Within DFT-HSE06, the (11-20) Al2NP surface [#160] (5.2 Å thin film) is found to have a calculated band gap of 1.6 eV.
Within HSE06@PBE, Al3Hg2InSe8 [#5] is found to have a calculated band gap of 2.1 eV.
the (001) AlO4Ta surface [#12] (6.2 Å thin film) was studied in WC, where its calculated band gap equals 4.3 eV.
The (110) surface of TaTiC2 [P4/mmm] (4.4 Å film) was studied in revPBE, where its calculated band gap equals 0.0 eV.
A nanosheet of Hf2O5SSn was studied in DFT-PBEsol, where its calculated band gap equals 1.3 eV.
Within DFT-HSE06, CsF6RbSn [#156] is found to have a calculated band gap of 7.8 eV.
Bi3S6Sb [#8] was studied in rev-vdW-DF2, where its calculated band gap equals 0.6 eV.
Within DFT-PBE, the (010) Fe2NiPt surface [#12] (5.4 Å thin film) is found to have a calculated band gap of 0.0 eV.
GeTe4Zr [#36] was studied in DFT-HSE06 (remark: doubtful: the step to a band edge, which was taken from another method's bands, may not hold here), where its calculated band gap equals 0.6 eV. In the lab, it shows an optical gap of 0.5 eV (roughly, an indirect gap, at room temperature, from a Tauc plot, on bulk flakes).
A slab model of the (100) surface of CCsNS (around 8 angstroms thick, outermost sulfur swapped out for selenium) was studied in HSE06@PBE, where its calculated band gap equals 4.7 eV.
Within HSE06@PBE, Na8Se3S [Pm-3m] is found to have a calculated band gap of 3.1 eV.
Within non-SCC DFTB+LJ (tight binding), a nanosheet of rhombohedral MoS2 (layer count 2) is found to have a calculated band gap of 2.0 eV.